Formula & Symmetry & Case & Theory & Remark & Result & experiment \\
\hline
CuPt-ordered InGaP2 & R3m & at 3 GPa & GFN1-xTB (tight binding) & without LO-TO splitting & highest phonon wavenumber at q = 0 (without LO–TO splitting) 366 cm^-1 & InGaP2 (alloy, F-43m) at ambient pressure: highest zone-centre phonon = 372 cm⁻¹ (infrared transmission) \\
Pb3CdSe4 & C2/m & -1.5% biaxial strain in the (100) plane & r2SCAN & - & atomic volume 27 Å3/atom & - \\
TaSbO5 & Pm & +1.2% uniaxial strain along [010] & PBE & - & lowest ω_opt(Γ) (< 0 if imaginary) -50.36 cm^-1; orientationally averaged electronic relative permittivity εr,∞ 4.871; n∞ (orientational average) 2.207 & - \\
ordered MgS0.5Te0.5 & P3m1, trigonal & -2.4% isotropic strain within the (11-20) plane & PBE & - & lowest ω_opt(Γ) (< 0 if imaginary) 60.76 cm^-1 & - \\
PbWO5 & Pm, monoclinic & - & r2SCAN & - & hole effective mass (harmonic mean over directions) 1.933 m0 & - \\
ZnO & - & under uniaxial strain of +2.4% in the [0001] direction & r2SCAN & without LO-TO splitting & highest phonon wavenumber at q = 0 (without LO–TO splitting) 544 cm^-1 & ZnO (P63mc): highest zone-centre phonon = 552 cm⁻¹ (the silent B1 mode, at 10 K, by inelastic neutron scattering, on a single crystal) \\
PtCoGeSi & Pmn21, orthorhombic & - & PBEsol & - & enthalpy of formation -0.5 eV per atom & - \\
Ge2Ga2Te5 & P-3m1, trigonal & - & LDA & - & total DOS at the Fermi energy 0.423 states/eV per atom & - \\
alpha-Fe & - & - & r2SCAN & - & atomic volume 12 Å3/atom & volume = 11.78 Å³/atom (298 K, diffraction) \\
MgH4As2O8 & P-1, triclinic & - & SevenNet-0 (machine-learned potential) & - & atomic volume 13 Å3/atom & - \\
La2YLuO6 & P21/c & - & MACE-MPA-0 (machine-learned potential) & - & bulk modulus B0 139 GPa & - \\
L12 Ag3Au & Pm-3m, cubic & - & PBEsol & doubtful & ⟨vF⟩ 10.72 10⁵ m/s & - \\
TiSiO4 & Cmmm, orthorhombic & - & HSEsol & - & calculated VBM–CBM gap 2.6 eV & - \\
GePbCSn & R3m, rhombohedral & - & rev-vdW-DF2 & - & enthalpy of formation 0.8 eV per atom & - \\
YbTiWO6 & P4mm & on the lattice of YbSnWO6 & PBEsol & 4f levels left out & electronic density of states near the Fermi level (within about 0.2 eV) 0.784 states/eV per atom & - \\
NbP & Fm-3m, cubic & - & PBEsol & - & atomic volume 16 Å3/atom & - \\
Fe2GaO4 & Imma, orthorhombic & +0.5% isotropic strain within the (100) plane & MACE-MPA-0 (machine-learned potential) & - & atomic volume 11 Å3/atom & - \\
Sc2InN3 & C2/m, monoclinic & +3% [010]/[100] shear strain & MACE-MPA-0 (machine-learned potential) & - & ΔE vs. the undeformed cell 4.621 meV atom⁻¹; σ_shear 4.132 GPa & - \\
ordered Ge0.875Si0.125 & P3m1, trigonal & +3% isotropic strain within the (0001) plane & r2SCAN & - & ΔE vs. the undeformed cell 21.93 meV atom⁻¹; average in-plane stress (tensile positive) 4.896 GPa & - \\
NbSbCl & R3m & - & PBE+D3(BJ) & - & ⟨vF⟩ 4.515 10⁵ m/s & - \\
W5Mo2 & C2/m, monoclinic & -1.6% isotropic strain within the (010) plane & PBE & - & longest Mo bond length in the first coordination shell 2.764 angstrom; strain along the (010) plane normal 1.470 % & - \\
ordered SnSe0.5Te0.5 & R-3m, rhombohedral & - & PBE & - & atomic volume 30 Å3/atom & - \\
SrSe & Fm-3m, cubic & - & LDA & - & orientationally averaged electronic relative permittivity εr,∞ 5.564; n∞ (orientational average) 2.359; ne − no 0.000 & electronic permittivity = 4.8 (rock-salt), refractive index = 2.252 (at 540 nm) \\
Ti3Nb2C2N3 & Imm2, orthorhombic & -1.5% isotropic strain within the (001) plane & MACE-MPA-0 (machine-learned potential) & - & ΔE vs. the undeformed cell 8.549 meV atom⁻¹; average in-plane stress (tensile positive) -9.071 GPa & - \\
BaSnS3 & P63/mmc, hexagonal & - & PBEsol & doubtful: the gap is so narrow that the bands may be inverted & hole effective mass (harmonic mean over directions) 0.539 m0 & - \\
TiMoN2O2 & C2/m & -0.5% biaxial strain in the (010) plane & PBEsol & - & longest O bond length in the first coordination shell 1.916 angstrom; strain along the (010) plane normal 0.306 % & - \\
MgGeO3 & C2/m, monoclinic & - & PET-MAD-S 1.6 (machine-learned potential) & - & atomic volume 11 Å3/atom & MgGeO3 (C2/c): volume = 10.88 Å³/atom (293 K, diffraction) \\
MgGeO2 & Pnma & - & rev-vdW-DF2 & - & hole effective mass (harmonic mean over directions) 0.955 m0 & - \\
Sc2GaAl2N5 & C2/m, monoclinic & at the lattice parameters of Sc2InAl2N5 & rev-vdW-DF2 & - & me* 0.49 m0 & - \\
TaNbAs2O10 & Pm, monoclinic & - & PET-OMat-S+D3(BJ) (machine-learned potential) & - & G_VRH 69.71 GPa; E_VRH 174.5 GPa; Poisson's ratio νH in the Hill approximation 0.251; longitudinal wave velocity of the polycrystalline aggregate 5.953 km/s; polycrystalline transverse sound velocity 3.431 km/s; θD^el 499.8 K & - \\
PbBr2 & Cmce, orthorhombic & - & r2SCAN+rVV10 & doubtful: a label or description may not fit the structure that was computed & a-axis length 4.459 angstrom; unit cell dimension b 7.526 angstrom; unit-cell edge length c 12.89 angstrom; volumetric mass density 5.636 g/cm³; mean NN distance 3.038 angstrom & PbBr2 (orthorhombic, Pnma): density = 6.63 g/cm³ \\
InGaPAs & P-4m2 & -1.2% biaxial strain in the (110) plane & PBEsol & - & atomic volume 24 Å3/atom & - \\